{"formula": "Ge2Bi2STe4", "sg": "Cm", "xc": "hybrid DFT (HSE06)", "calculated band gap [eV]": 0.75}
{"formula": "CsCl-type RuZr", "case": "at a pressure of 2 GPa", "xc": "DFT (PBEsol)", "volume [Å³ per atom]": 16.7, "measured": "RuZr (Pm-3m) at ambient pressure: volume 17.21 Å³/atom (diffraction)"}
{"formula": "CdP2Ti", "sg": "No. 160", "xc": "PET-OMAD-S (machine-learned potential)", "volume [Å³ per atom]": 21.8}
{"formula": "Ba2O6SbSc", "sg": "No. 225", "xc": "MACE-MPA-0 (machine-learned potential)", "energy of formation [eV per atom]": -2.82}
{"formula": "Mg5O6Zn", "sg": "No. 12", "case": "biaxially strained by -1.5% in the (010) plane", "xc": "DFT (PBE)", "calculated smallest direct gap [eV]": 3.612}
{"formula": "NiPdPt2Si4", "sg": "No. 6", "xc": "DFT (r2SCAN)", "lattice constant a [Å]": 5.458, "lattice constant b [Å]": 3.515, "lattice constant c [Å]": 5.944, "density [g/cm³]": 9.723, "mean distance to the nearest neighbour [Å]": 2.374, "β of the conventional cell [°]": 90.06}
{"formula": "TaVS5", "sg": "Cmmm", "xc": "PET-MAD-S 1.6 (machine-learned potential)", "remark": "without LO-TO splitting", "top optical phonon [cm⁻¹]": 545}
{"formula": "palmierite-type O8Sr3V2", "case": "+2.4% strain applied along the [0001] axis", "xc": "DFT (PBEsol)", "mean transverse strain [%]": -0.875}
{"formula": "N4NbO4Ta3", "sg": "No. 8", "case": "biaxially strained by +2% in the (001) plane", "xc": "mBJ", "calculated band gap [eV]": 2.81}
{"formula": "O2Sc2Se", "sg": "No. 119", "xc": "DFT (LDA)", "bulk modulus [GPa]": 132}
{"formula": "cubic HfO2", "sg": "Fm-3m", "case": "at 6 GPa", "xc": "MS2", "calculated band gap [eV]": 4.06, "measured": "HfO2 (monoclinic, P21/c) at ambient pressure: band gap 5.8 eV"}
{"formula": "Ga5AlAs6", "sg": "P31m", "xc": "HSE06@PBE", "calculated smallest direct gap [eV]": 1.357}
{"formula": "SSn", "sg": "No. 186", "xc": "DFT (LDA)", "remark": "without LO-TO splitting", "top optical phonon [cm⁻¹]": 271}
{"formula": "MoTe2", "case": "2D form, in-plane uniaxial ε = +1.6%, ⊥ shortest lattice translation", "xc": "DFT (PBEsol)", "remark": "without LO-TO splitting", "top optical phonon [cm⁻¹]": 294}
{"formula": "SiGe", "sg": "R3m", "xc": "PBE0", "calculated smallest direct gap [eV]": 1.676}
{"formula": "Mo2SSe3", "case": "2D form", "xc": "LDA (VWN)", "mean electron mass [electron masses]": 0.50}